Calculated properties

A (211) slab of ScZrRu2 [Fm-3m, #225] was studied in r2SCAN, where its γ_surf equals 2.46 J/m^2.

Hf3InP2 [P63/mmc, #194] was studied in r2SCAN, where its ρ equals 10.00 g/cm³, its atomization energy per atom equals 5.72 eV/atom and its electronic density of states at the Fermi level N(EF) equals 0.54 per eV per atom.

In the lab, NaSn2As2 (R-3m) shows a volume of 25.55 Å³/atom (diffraction). NaSn2As2 [R-3m] was studied in r2SCAN+rVV10, where its atomic volume equals 25.4 Å³/atom.

Within r2SCAN, Bi2MgSnSeS4 [P3m1, #156] is found to have a ρ of 5.63 g/cm³, an energy above the lowest-energy combination of other phases of 66 meV atom⁻¹ and an atomization energy per atom of 3.31 eV/atom.

Lu3Ga3Mo2O12 [Ia-3d] was studied in r2SCAN+U, where its ΔEf equals -2.81 eV/atom.

Within r2SCAN's bands fitted to HSE06's (with spin-orbit coupling), ordered Sn0.5Ge0.5S [Cmcm, #63] is found to have a bandgap of the input band structure (HSE06 with SOC) of 1.08 eV.

Ca2AgO3 [P-1, #2] was studied in HSE06, where its ΔEf equals -1.97 eV/atom.

Si3B4O12 [C2, #5] was studied in r2SCAN+rVV10, where its total magnetic moment per atom equals 0.00 μB/atom.

Within r2SCAN, Gd2CF2 [P-3m1, #164] (remark: without scattering by spins) is found to have a κ_lat along the a axis at 300 K from the phonon Boltzmann equation in r2SCAN of 6.72 W/m-K, a BTE-calculated b-direction phonon thermal conductivity κph at 300 K in r2SCAN of 6.72 W/m-K, a lattice thermal conductivity along [001] at 300 K obtained by solving the BTE with r2SCAN force constants of 4.34 W/m-K, a r2SCAN-BTE orientationally averaged lattice thermal conductivity at 300 K in the isotopically pure limit of 5.96 W/m-K and a LTC in the direction of easiest heat flow at 300 K from the phonon Boltzmann equation at the r2SCAN level of 6.72 W/m-K.

Within r2SCAN+U, Ca3WO6 [R-3, #148] (temperature: 300) is found to have a maximum directional κL at 300 K from the r2SCAN+U phonon Boltzmann transport equation of 6.79 W/m-K, an average lattice thermal conductivity of the isotopically pure crystal at 300 K (BTE, r2SCAN+U) of 6.64 W/m-K, a four-phonon scattering fraction for heat-carrying modes at 300 K from the Boltzmann transport equation with r2SCAN+U of 3.0 %, a Λ50 (r2SCAN+U phonon BTE, 300 K) of 56.1 nm, a BTE-calculated LTC along the a axis at 300 K using r2SCAN+U of 6.79 W/m-K and a b-axis lattice thermal conductivity κl at T = 300 K from Boltzmann transport theory at the r²SCAN+U level of 6.79 W/m-K.

SrAgTeF [P4/nmm, #129] was studied in harmonic phonons in HSE06 (as a correction to r2SCAN's), where its HSE06 rms displacement of Te along one axis at 298 K equals 0.108 Å and its Te phonon band center from HSE06 equals 98 cm⁻¹.

LiCaZn3Al4 [P4/mmm, #123] was studied in PBEsol, where its atomic volume equals 17.0 Å³/atom.

SnBi4Sb4Se [I4] was studied in r2SCAN+rVV10, where its energy width of the hyperbolic regime equals 0.10 eV, its C* equals 1, its lightness index L* equals 92, its a* equals 0.00, its colour coordinate b* equals 0.0 and its solar absorptivity of a planar surface equals 23 %.

Within r2SCAN, CuAu2TaTe4 [P-42m, #111] is found to have a ρ of 8.12 g/cm³, an energy above the lowest-energy combination of other phases of -4 meV atom⁻¹ and an atomization energy per atom of 3.76 eV/atom.

In4O6F [P-43m, #215] was studied in r2SCAN+rVV10, where its ΔEf equals -1.60 eV/atom.

β-PbO2 [P42/mnm] (shells: O 2p) was studied in PBEsol-1/2 on O 2p, where its difference between the smallest direct and fundamental band gaps with PBEsol-1/2 applied to O 2p equals 0.00 eV.